Calculated properties

* hexagonal CsMgCl3 (P63/mmc), -3% biaxial strain in the (0001) plane: LDA (remark: without LO-TO splitting) maximum zone-center phonon frequency (no LO-TO splitting) 427 cm⁻¹
* TiWSn₆ (C2/m, #12): LDA magnetization M 0.00 μ_B/atom
* Ni₆MoSi₆ (P6/mmm, #191), +1.2% biaxial strain in the (0001) plane: PBE (remark: without LO-TO splitting) maximum zone-center phonon frequency (no LO-TO splitting) 453 cm⁻¹
* Pt₂Ni₆GeSi₇ (Pm, #6), -2% biaxial strain in the (001) plane: PBEsol D(E) averaged from about 0.4 eV below to about 0.4 eV above EF 0.328 states/eV per atom
* ReMoO₆ (P4/mmm, #123), -1% biaxial strain in the (001) plane: PBEsol lattice constant a 3.738 Å, c-axis lattice parameter 7.575 Å, theoretical density 5.932 g/cm^3, nearest-neighbor distance averaged over all atoms 1.868 Å, shortest Mo–neighbor distance in the first coordination shell 1.869 Å, largest Mo–ligand distance in the first coordination shell 1.920 Å
* GaBNP (P6̄m2, #187), -0.5% biaxial strain in the (0001) plane: PET-OMat-S+D3(BJ) (machine-learned potential) V/N 15.5 Å³ per atom
* tungsten dinitride (WN₂) (P6₃/mmc, #194): PBEsol calculated energy band gap 1.26 eV
* Cd₂ZnTe₃ (I4̄m2, #119), at 4 GPa: PBEsol lattice constant a 4.373 Å, c-axis lattice parameter 18.65 Å, theoretical density 6.268 g/cm^3, nearest-neighbor distance averaged over all atoms 2.659 Å, shortest Te–neighbor distance in the first coordination shell 2.589 Å, largest Te–ligand distance in the first coordination shell 2.734 Å
* VTiSi₂ (P2₁/m, #11): PBE theoretical density 4.578 g/cm^3, nearest-neighbor distance averaged over all atoms 2.451 Å, lattice constant a 4.903 Å, cell length b 3.643 Å, c-axis lattice parameter 6.295 Å, conventional unit cell angle β 91.41 °
* hexagonal zinc telluride (P6₃mc, #186), at 2 GPa: SCAN V/N 27.2 Å³ per atom [expt.: ZnTe (P63mc) at ambient pressure: volume = 27.59 Å³/atom (diffraction)]
* NiAg (Cmmm, #65): LDA magnetization M 0.05 μ_B/atom
* CaTiO3 (Pm-3m), on the lattice of PbTiO3: PBEsol+U (remark: doubtful) reciprocal of the direction-averaged inverse hole effective mass 1.176 mₑ